Computed values

crystal & space group & case & method & remark & result & experiment \\
\hline
wurtzite-derived Mg₂PN₃ & - & - & N12 & - & directional harmonic mean hole mass ⟨1/mh*⟩⁻¹ 1.209 m0 & - \\
BaSrCaMgCd₂Sb₂As₂ & Cm & (1,1) superlattice & HSE06 & - & avg. distance from Ba to its 11 NNs 3.670 Å; avg. distance from Sr to its 11 NNs 3.615 Å & - \\
CuInSeS & Pmm2 & 1 + 1 superlattice & r²SCAN & - & arithmetic mean of the Voigt and Reuss shear moduli 25.01 GPa; VRH-averaged elastic modulus E 66.78 GPa; Voigt-Reuss-Hill Poisson ratio ν_VRH 0.335; longitudinal sound speed in the polycrystalline material 4.380 km/s; transverse elastic wave velocity in the polycrystal 2.180 km/s; Debye temperature from elastic constants 256.7 K & - \\
Pt₂B & Pnnm & - & r²SCAN & - & average volume per atom 13.1 Å3/atom & - \\
Ca₂In₂S₅ & - & freestanding sheet, parallel-stacked bilayer, S on top of In & r2SCAN+D3(BJ) & - & electron affinity (EA) 4.66 eV & - \\
WC-type ruthenium monoboride & - & - & r²SCAN & - & lattice parameter along the a axis 2.859 Å; c 2.847 Å; density ρ 9.216 g/cm³; mean nearest-neighbour distance 2.180 Å; avg. distance from B to its 6 NNs 2.180 Å & a = 2.851, c = 2.855 Å (experimental value quoted from the source's ref. 10) \\
MgAuB₄ & P6/mmm & (2,2) superlattice & r²SCAN & - & average DOS within approximately ±0.4 eV of the Fermi level 0.247 states/eV per atom & - \\
SrIrRhB₂ & P2/c & (2,2) superlattice & PBEsol+DMFT & - & long-time d-shell moment in the paramagnet (maximum over sites) 0.040 μB; maximum instantaneous local moment of a d shell 1.201 μB; quasiparticle mass renormalization 1.020 & - \\
Ta2Zr2In2AlGa & P4mm & 3 + 3 superlattice & HSE06 & - & average volume per atom 18.9 Å3/atom & - \\
NbS₂H & - & freestanding sheet & rev-vdW-DF2 & - & electron affinity (EA) 4.48 eV & - \\
CsRbCu₂SSe & Cm & (2,2) superlattice & HSE06 & - & enthalpy of formation -0.87 eV per atom & - \\
MnNiS₂ & P-4m2 & - & r2SCAN+rVV10 & - & average DOS within approximately ±0.4 eV of the Fermi level 0.600 states/eV per atom & - \\
M-type lutetium tantalate & - & - & PBEsol & - & directional harmonic mean hole mass ⟨1/mh*⟩⁻¹ 1.786 m0 & - \\
Ta₆RhSb & P-4m2 & (2,2) superlattice & MACE-MPA-0 (machine-learned potential) & - & bulk modulus B 254 GPa & - \\
L12 PtNi₃ & Pm-3m & - & PBEsol+DMFT & - & long-time d-shell moment in the paramagnet (maximum over sites) 0.309 μB; maximum instantaneous local moment of a d shell 1.053 μB; quasiparticle mass renormalization 1.952 & - \\
Hf₂Zr₂RuRh₃ & Amm2 & (1,1) superlattice & PBEsol & - & average DOS within approximately ±0.4 eV of the Fermi level 0.486 states/eV per atom & - \\
Ta₂Pd₅Ir₅ & P2/m & (1,1) superlattice & LAK & - & average DOS within approximately ±0.4 eV of the Fermi level 0.757 states/eV per atom & - \\
wurtzite GaN & P63mc & - & r2SCAN+D4 & - & average volume per atom 11.3 Å3/atom & volume = 11.52 Å³/atom (diffraction) \\
rock-salt SrO & Fm-3m & - & r²SCAN & - & CBM effective mass 0.51 m0 & electron mass = 0.77 m_e (polaron, Hall mobility) \\
SnCdTe₂ & P6₃mc & - & GLLB-SC & - & computed VBM–CBM gap 0.56 eV & - \\
Y₂ScGaC & P4/mmm & - & HSE06 & - & average DOS within approximately ±0.4 eV of the Fermi level 0.170 states/eV per atom & - \\
CoNi₃Se₂S₂ & P-42m & (2,2) superlattice & HSE06 & doubtful & maximum spin magnetic moment on a single atom 2.188 μB & - \\
NiMoAs2 & P63/mmc & - & optPBE-vdW & - & average volume per atom 15.8 Å3/atom & - \\
Mg₂SiAl₂ & P2/m & - & MS0 & - & average DOS within approximately ±0.4 eV of the Fermi level 0.366 states/eV per atom & - \\